Computed values

According to r2SCAN+D4, HgTeSeS [C2/m] has a calculated VBM–CBM gap of 0.69 eV.
At the r2SCAN+rVV10 level, VMnIrNi intermetallic [Pmmm] (-1% uniaxial strain along [100]) (remark: doubtful) shows a V/N of 12.6 Å3/atom.
According to GGA-PBEsol, HfSi5C6 [R3] (+1.5% biaxial strain in the (0001) plane) has a calculated min. direct gap of 2.007 eV.
According to GGA-PBEsol, the zinc gallium silicide Zn4GaSi [Pmmm] has a lowest optical phonon frequency at Γ (imaginary shown as negative) of 56.79 cm⁻¹.
According to HSE, the indium palladium arsenide InPd5As [P4/mmm] (remark: without LO-TO splitting) has a highest optical phonon frequency at Γ of 236 cm⁻¹.
According to SG4, CsLiZrBr4Cl2 [C2] has an average high-frequency dielectric constant of 2.966 and a long-wavelength index of refraction (isotropic average) of 1.722.
According to r²SCAN, GaAsS3Se [P1] has an a-axis length of 5.684 Å, a b-axis lattice constant of 5.796 Å, a lattice parameter c of 6.079 Å, a density of 3.507 g/cm^3, an average nearest-neighbour interatomic distance of 2.228 Å and a mean As–neighbor distance (4 nearest neighbors) of 2.223 Å.
At the HSE03 level, ordered Ga0.6In0.4As0.8Sb0.2 [Cm] shows a V/N of 26.3 Å3/atom.
At the PBE0 level, Sc3InAlN5 [Imm2] shows a calculated VBM–CBM gap of 2.90 eV.
At the HSE level, Li2AgAuTiS4 [I222] shows a calculated min. direct gap of 2.466 eV.
At the r²SCAN level, LaCuSb [P63/mmc] shows a V/N of 24.8 Å3/atom.
According to r2SCAN+D3(BJ), SrRuTeO6 [P312] has a V/N of 14.0 Å3/atom.
At the PET-OMAD-S (machine-learned potential) level, ordered Ba0.5Ca0.5Se [P4/mmm] shows a shear modulus (VRH average) of 25.32 GPa, a Young's modulus E in the Hill approximation of 63.95 GPa, a highest phonon frequency at q = 0 for the cell used in the calculation of 165.6 cm⁻¹, a mixing enthalpy with respect to Fm-3m BaSe and Fm-3m CaSe of 104.9 meV per atom, a Poisson's ratio (Hill) of 0.263 and a longitudinal wave speed cL in a polycrystal of 4.187 km s⁻¹.
At the r²SCAN level, ordered Sc0.5In0.5N [R3m] (-0.75% uniaxial strain along [0001]) shows an a-axis length of 3.513 Å, a lattice parameter c of 16.86 Å, a density of 5.192 g/cm^3, an average nearest-neighbour interatomic distance of 2.113 Å, a shortest Sc–neighbor distance in the first coordination shell of 2.086 Å and a longest Sc–X distance (X = first-shell neighbor) of 2.118 Å.
At the GGA-PBEsol level, the strontium zinc nitride SrZn2N2 [P-3m1] shows a V/N of 13.3 Å3/atom.
At the MN15 level, ordered W0.75Mo0.25O2 [Pmm2] shows a calculated VBM–CBM gap of 2.72 eV.
According to PET-OMAD-S (machine-learned potential), the thallium potassium indium chloride TlK2InCl4 [P2/m] (remark: without LO-TO splitting) has a highest optical phonon frequency at Γ of 148 cm⁻¹.
According to DD-RSH-CAM, 8H-SiC has a calculated VBM–CBM gap of 2.98 eV. In experiments on SiC (P63mc), the band gap is 2.8 eV (8-layer polytype, optical).
According to GGA-PBEsol, RbGaGeBr2Cl4 [C2] has a mean Br–neighbor distance (2 nearest neighbors) of 2.664 Å and a mean Cl–neighbor distance (2 nearest neighbors) of 2.512 Å.
At the LDA level, Mo2Al [P-3m1] shows a V/N of 14.8 Å3/atom.
At the MACE-MPA-0 (machine-learned potential) level, Y2PtAl3 intermetallic [R-3m] shows a compression modulus of 93 GPa.
According to HSE03+SOC, Ti2MoCu intermetallic [P4/mmm] has a DOS within ~0.2 eV of EF of 0.751 states/eV per atom and an avg. Fermi velocity vF of 3.833 10⁵ m/s.
According to PBEsol+D3(BJ), Cs2Al2P2S [C2/m] (-1% biaxial strain in the (001) plane) has a V/N of 25.5 Å3/atom.
At the HSE level, the titanium copper sulfide TiCu3S4 [P-43m] shows a V/N of 21.3 Å3/atom.